First-principles data

Sr2ReRhO6 in R-3 by mBEEF => density of states within about 0.2 eV of the Fermi energy 0.261 states/eV per atom, spin polarization near the Fermi level 88.23 %, largest atomic spin magnetic moment 1.377 μB
UCo2 in Fd-3m by PBEsol+SOC (remark: doubtful) => density of states within about 0.2 eV of the Fermi energy 2.039 states/eV per atom, largest atomic spin magnetic moment 0.001 μB
ordered Nb0.5Ta0.5 in Cmmm by LDA => density of states within about 0.2 eV of the Fermi energy 1.460 states/eV per atom, ⟨v_F⟩ 5.231 10⁵ m/s
Co2Au2InSb in P-6m2 by AM05 => density of states within about 0.2 eV of the Fermi energy 0.829 states/eV per atom, spin polarization near the Fermi level -35.40 %, largest atomic spin magnetic moment 0.493 μB
Nb7Mo in I4/mmm by LDA => density of states within about 0.2 eV of the Fermi energy 1.231 states/eV per atom
ordered CdSe0.5Te0.5 in P4/nmm by LDA => density of states within about 0.2 eV of the Fermi energy 0.362 states/eV per atom
Pb2FeWO6 in Fm-3m by TASK => density of states within about 0.2 eV of the Fermi energy 0.190 states/eV per atom, spin polarization near the Fermi level -100 %, largest atomic spin magnetic moment 3.984 μB
Sr3Zn in P4/mmm by vdW-DF2 => density of states within about 0.2 eV of the Fermi energy 0.976 states/eV per atom, ⟨v_F⟩ 3.200 10⁵ m/s
CoPd in Pmma, -3% equibiaxial strain in (001) by PBEsol => density of states within about 0.2 eV of the Fermi energy 1.000 states/eV per atom, ⟨v_F⟩ 2.898 10⁵ m/s, spin polarization near the Fermi level -73.02 %, largest atomic spin magnetic moment 1.871 μB, MAE (positive for easy axis) 0.023 meV/atom, MAE per unit volume (positive for easy-axis anisotropy) 0.301 MJ/m³; vs experiment: unstrained CoPd (alloy, Fm-3m): ordered moment 2 μB (for Co, neutron diffuse scattering)
FeCoSi in P3m1, +2% equibiaxial strain in (11-20) by PBEsol+SOC => density of states within about 0.2 eV of the Fermi energy 0.651 states/eV per atom, largest atomic spin magnetic moment 2.635 μB, maximum absolute site-resolved orbital moment m_orb 0.055 μB
Ti3Fe4Ga in P4/mmm, +1.5% equibiaxial strain in (001) by r2SCAN (remark: doubtful) => density of states within about 0.2 eV of the Fermi energy 0.462 states/eV per atom
Nd3FeSn in Pm-3m by MVS (remark: doubtful) => density of states within about 0.2 eV of the Fermi energy 0.865 states/eV per atom, spin polarization near the Fermi level 65.49 %, largest atomic spin magnetic moment 3.216 μB
Hf2CoGe2 in C2/m, at 15 gigapascals by HSE06 => density of states within about 0.2 eV of the Fermi energy 0.348 states/eV per atom
NiAlPb in F-43m by WC => density of states within about 0.2 eV of the Fermi energy 0.365 states/eV per atom, ⟨v_F⟩ 8.888 10⁵ m/s, Hill shear modulus 36.47 GPa, modulus of elasticity (Hill average) 96.84 GPa, stiffness matrix element C11 154.8 GPa, stiffness matrix element C12 63.15 GPa
Hf4BC3 in Pm-3m by PBEsol => density of states within about 0.2 eV of the Fermi energy 0.254 states/eV per atom, Hill shear modulus 163.4 GPa, modulus of elasticity (Hill average) 397.9 GPa, stiffness matrix element C11 499.5 GPa, stiffness matrix element C12 102.3 GPa, stiffness matrix element C44 143.4 GPa
Fe2InN in P63/mmc by HSE06 => density of states within about 0.2 eV of the Fermi energy 0.368 states/eV per atom, spin polarization near the Fermi level -15.22 %, largest atomic spin magnetic moment 3.134 μB
Ti5Fe3 in Cmmm by r2SCAN => density of states within about 0.2 eV of the Fermi energy 1.158 states/eV per atom, Hill shear modulus 50.09 GPa, modulus of elasticity (Hill average) 136.8 GPa, polycrystalline Poisson's ratio ν (Hill average) 0.365, isotropic aggregate V_P 6.166 km/s, polycrystalline shear wave velocity 2.841 km/s
MnFe in P6mm by EV93 => density of states within about 0.2 eV of the Fermi energy 1.031 states/eV per atom, spin polarization near the Fermi level -25.63 %, largest atomic spin magnetic moment 3.522 μB
PdAuCu3 in C2/c, shear strain of +1.5% between the [010] and [100] directions by PBEsol => density of states within about 0.2 eV of the Fermi energy 0.310 states/eV per atom, strain-induced change in total energy 0.681 meV/atom, stress in shear 1.099 GPa
ordered Cu2Te0.5Se2.5 in I4/m by PBEsol => density of states within about 0.2 eV of the Fermi energy 0.489 states/eV per atom
LaIrPdSb2 in P4/nmm, with the lattice vectors of LaCoPdSb2 by vdW-DF2 => density of states within about 0.2 eV of the Fermi energy 0.406 states/eV per atom
IrCu4Ag in P3m1 by LDA (remark: doubtful: the average over energy may be far from the value at the Fermi level itself, and can even change the other way) => density of states within about 0.2 eV of the Fermi energy 0.495 states/eV per atom
CrRu2Rh6 in C2/m, -1.2% equibiaxial strain in (001) by r2SCAN+rVV10 => density of states within about 0.2 eV of the Fermi energy 1.022 states/eV per atom, strain-induced change in total energy 7.663 meV/atom, mean in-plane stress (negative in compression) -7.892 GPa
Sb in Im-3m, at 2 gigapascals by HSEsol => density of states within about 0.2 eV of the Fermi energy 0.504 states/eV per atom, ⟨v_F⟩ 17.26 10⁵ m/s